DFT results

beta-O2Pt [Pnnm] (spin-paired calculation) was studied in r2SCAN+U+rVV10, where its calculated band gap equals 0.9 eV. In experiments on O2Pt (P-3m1), the band gap is 1.3 eV (film, optical). Within r2SCAN, Ga2GeMn5 [I4/mmm] is found to have a calculated band gap of 0.0 eV. BiMgScSe4 [P2/m] was studied in HSE06, where its calculated band gap equals 1.3 eV. Within r2SCAN+D4, Mo2Se3Te [Cmce] is found to have a calculated band gap of 1.1 eV. Measurements on Mo2Se3Te (alloy, P63/mmc) find an optical gap of 1.42 eV (1 layer, photoluminescence peak). Bi3La12NbO28 [P2/m] (spin-paired calculation) was studied in r2SCANh, where its calculated band gap equals 3.0 eV. Ca2Hf3O8 [C2/m] was studied in DD-r2SCANH with spin-orbit coupling, where its calculated band gap equals 7.2 eV. Within r2SCANh, CaCo3O13P3 [P2_1/m] is found to have a calculated band gap of 1.7 eV. Within r2SCAN, BaTiN2 [P4/nmm] is found to have a calculated band gap of 1.0 eV. Within HSE06+D3, BaF12Sb2 [P-1] is found to have a calculated band gap of 7.6 eV. O8SrZn7 [Cm] was studied in HSE06, where its calculated band gap equals 2.7 eV. Fe4LiMn2NaO24P6 [P1] was studied in r2SCAN+U, where its calculated band gap equals 1.4 eV. In5Bi3 [I4/mcm] was studied in r2SCAN, where its calculated band gap equals 0.0 eV. In the lab, it shows a band gap of 0 eV (a metal, no gap). Within r2SCAN, Cu2PtSc3 [P-3m1] is found to have a calculated band gap of 0.0 eV. Within HSE06, Ca4O6Ru [R-3c] is found to have a calculated band gap of 1.9 eV. O3Te [R-3c] was studied in r2SCAN+rVV10, where its calculated band gap equals 2.0 eV. Experiment gives it a band gap of 3.25 eV (VF3-type rhombohedral (phase I, beta-O3Te), powder). As2Zr3 [Pnma] was studied in r2SCAN, where its calculated band gap equals 0.0 eV. Within HSE06, Ga3NO3 [R-3m] is found to have a calculated band gap of 3.4 eV. Within HSE06, AuLaO3 [Pbcm] is found to have a calculated band gap of 3.5 eV. Within r2SCAN, C4TiV3 [Pm-3m] (spin-paired calculation) is found to have a calculated band gap of 0.0 eV. Ba15Hf4O48PbTi12 [Cm] was studied in HSE06, where its calculated band gap equals 4.3 eV. S3Sc5 [Pnma] was studied in r2SCAN, where its calculated band gap equals 0.0 eV. Within evGW0, Ba5Sb2O2 [C2/m] is found to have a calculated band gap of 2.0 eV. Within HSE06, Ag7F48K24Mg [P-1] is found to have a calculated band gap of 0.0 eV. Al3C6Zr4 [P6_3/mmc] was studied in HSE06, where its calculated band gap equals 0.0 eV. Ga10O19Si2 [Cmc2_1] was studied in HSE06, where its calculated band gap equals 4.1 eV. Within DD-r2SCANH with spin-orbit coupling, BiO4Zr [P-1] is found to have a calculated band gap of 2.7 eV. CaCu6In6 [Immm] was studied in r2SCAN, where its calculated band gap equals 0.0 eV. Within DD-r2SCANH with spin-orbit coupling, CdIn2GeN4 [I-42m] is found to have a calculated band gap of 1.2 eV. Within G0W0 with spin-orbit coupling, Mg2Rb2S3 [C2/m] is found to have a calculated band gap of 4.4 eV. Al4Gd3O12Sm [Pm] was studied in HSE06 (remark: 4f levels left out), where its calculated band gap equals 6.6 eV. Cu7Pd [Fm-3m] was studied in r2SCAN, where its calculated band gap equals 0.0 eV. Within HSE06, AlGaN2 [P3m1] is found to have a calculated band gap of 4.2 eV.